ordered Hg0.25Zn0.75S0.75Te0.25 [Cm], +0.75% axial strain in the [001] direction by r2SCAN -> average volume per atom 23.2 A^3/atom
Sr2Hg4TlIn [R-3m] by PET-OMAD-S (machine-learned potential) -> average volume per atom 26.1 A^3/atom
La2FeAlO6 [Fm-3m] by LDA (remark: doubtful) -> average volume per atom 10.5 A^3/atom
BeLa2P2Te [P-6m2] by PBE -> average volume per atom 32.2 A^3/atom
Mg3Sb2 [Pn-3m] by MACE-MPA-0 (machine-learned potential) -> average volume per atom 30.0 A^3/atom; vs expt.: Mg3Sb2 (P-3m1): volume = 26.18 Å³/atom (diffraction)
ordered Mg0.5Zn0.5O [P3m1], (0001) plane strained biaxially by -3.6% by AM05 -> average volume per atom 11.5 A^3/atom
MoSi3C4 [P3m1] by PET-MAD-S 1.6 (machine-learned potential) -> average volume per atom 10.9 A^3/atom
Ta3NiC4 [Immm] by PET-OMat-S (machine-learned potential) -> average volume per atom 10.4 A^3/atom
BaK2S2 [P-3m1] by r²SCAN+D3(BJ) -> average volume per atom 32.1 A^3/atom
Na2HgO2 [I4/mmm], (001) plane strained biaxially by +1.6% by PET-OMat-S (machine-learned potential) -> average volume per atom 16.6 A^3/atom; vs expt.: unstrained Na2HgO2 (I4/mmm): volume = 15.58 Å³/atom (diffraction)
LiRhPtBi [F-43m] by PET-OMat-S (machine-learned potential) -> average volume per atom 16.9 A^3/atom
TaRuSi [Ima2], +1% biaxial strain in the (001) plane by r2SCAN -> average volume per atom 14.7 A^3/atom
Bi2OTeCl2 [P-4m2] by SevenNet-l3i5 (machine-learned potential) -> average volume per atom 24.9 A^3/atom
ScAlNb2O8 [C222], (010) plane strained biaxially by +2.4% by PBEsol -> average volume per atom 12.4 A^3/atom
ordered YSc0.5In0.5N2 [I-4m2] by PET-OMat-S+D3(BJ) (machine-learned potential) -> average volume per atom 13.3 A^3/atom
ordered Ta0.2Nb0.8N [P-6m2], (11-20) plane strained biaxially by +1.2% by r2SCAN -> average volume per atom 11.0 A^3/atom
Ag7In3 [P3m1], (0001) plane strained biaxially by -2.25% by PBE+D3(BJ) -> average volume per atom 18.6 A^3/atom
WZr3S2Se6 [P3m1] by GFN1-xTB (tight binding) (remark: doubtful: it relaxed to a cell whose proportions differ from the given one's by over 8%) -> average volume per atom 22.0 A^3/atom
ordered In0.5Ga0.5Sb [P3m1], under 4.5 GPa by r²SCAN+D3(BJ) -> average volume per atom 29.0 A^3/atom
HfZrNbN3 [P3m1], (0001) plane strained biaxially by +0.5% by PET-OMat-S (machine-learned potential) -> average volume per atom 11.7 A^3/atom
ReNb [Pm-3m], under 4 GPa by PET-OMat-S (machine-learned potential) -> average volume per atom 16.3 A^3/atom
KBaTiNbO6 [F-43m] by MACE-MPA-0+D3(BJ) (machine-learned potential) -> average volume per atom 13.0 A^3/atom
SiC [P-6m2] by SCAN -> average volume per atom 10.9 A^3/atom; vs expt.: SiC (27-layer polytype, R3m): volume = 10.34 Å³/atom (diffraction)
Ge2Sb2Te5 [Cm], (100) plane strained biaxially by +2.4% by r2SCAN -> average volume per atom 32.6 A^3/atom
Pb3SnTi2O9 [Cmmm] by PET-OMat-S (machine-learned potential) -> average volume per atom 13.1 A^3/atom
RbAgO [I4/mmm], (100) plane strained biaxially by -1% by r2SCAN -> average volume per atom 24.1 A^3/atom; vs expt.: unstrained RbAgO (I4/mmm): volume = 23.74 Å³/atom (diffraction)
Ge3Si3C [Cm], +1% uniaxial strain along [001] by PET-MAD-S 1.6 (machine-learned potential) -> average volume per atom 18.1 A^3/atom
cubic SrTiO3, (110) plane strained biaxially by -1% by PBE -> average volume per atom 12.1 A^3/atom; vs expt.: unstrained SrTiO3 (Pm-3m): volume = 11.91 Å³/atom (diffraction)
ordered Ge0.625Si0.375 [P3m1], -1.6% axial strain in the [11-20] direction by Tersoff (force field) -> average volume per atom 21.4 A^3/atom
ordered W0.5Mo0.5SeTe [P-6m2] by LDA -> average volume per atom 21.4 A^3/atom
ordered GaP0.25As0.75 [Amm2], (001) plane strained biaxially by +1.5% by r2SCAN -> average volume per atom 22.5 A^3/atom
ordered PbSe0.875Te0.125 [C2/m], (100) plane strained biaxially by -1% by GFN1-xTB (tight binding) -> average volume per atom 26.3 A^3/atom